First-principles data

Task: estimate the HSE06@PBE result for a neutral S vacancy defect in tetragonal silicon(IV) sulfide [I-42d] (30-atom supercell).
Answer: calculated largest E_g near the Fermi energy 3.859 eV and calculated gap between the highest occupied and lowest unoccupied levels 3.859 eV

Q: What does GFN1-xTB (tight binding) give for SnSi5N8 [R-3m]?
A: The calculated largest E_g near the Fermi energy is 2.218 eV and the calculated gap between the highest occupied and lowest unoccupied levels is 2.218 eV.

Task: estimate the DFT-HSE06 result for a neutral S vacancy defect (site 3 of 7) in Sn4S7Se [P3m1] (36-atom supercell).
Answer: calculated largest E_g near the Fermi energy 1.266 eV and calculated gap between the highest occupied and lowest unoccupied levels 1.266 eV

Q: What does DFT-PBEsol give for neutral P on the Al site (next to 3 As and 1 P) in Al2PAs [P3m1] (36-atom supercell)?
A: The calculated largest E_g near the Fermi energy is 0.440 eV and the calculated gap between the highest occupied and lowest unoccupied levels is 0.440 eV.

Q: What does HSE06@PBE give for a neutral S vacancy defect (site 1 of 4) in MoW3S8 [Imm2] (24-atom supercell)?
A: The calculated largest E_g near the Fermi energy is 0.977 eV and the calculated gap between the highest occupied and lowest unoccupied levels is 0.977 eV.
Experiment gives Mo0.25W0.75S2 (alloy, P63/mmc) an optical gap of 1.9 eV (1 layer, reflectance contrast at room temperature).

Task: estimate the DFT-r2SCAN result for a Sb atom occupying a Si lattice site in thortveitite-type YDS (substitution level 1/6).
Answer: calculated largest E_g near the Fermi energy 2.498 eV and calculated gap between the highest occupied and lowest unoccupied levels 1.169 eV

Task: estimate the HSE06@PBE result for a neutral O vacancy defect (site 2 of 4) in GeSiO4 [P2_1] (24-atom supercell).
Answer: calculated largest E_g near the Fermi energy 5.577 eV and calculated gap between the highest occupied and lowest unoccupied levels 5.577 eV

Task: estimate the HSE06@PBE result for 2H-tungsten disulphide [P6_3/mmc].
Answer: calculated largest E_g near the Fermi energy 1.497 eV and calculated gap between the highest occupied and lowest unoccupied levels 1.497 eV
In the lab, it shows a band gap of 1.4 eV (indirect, bulk).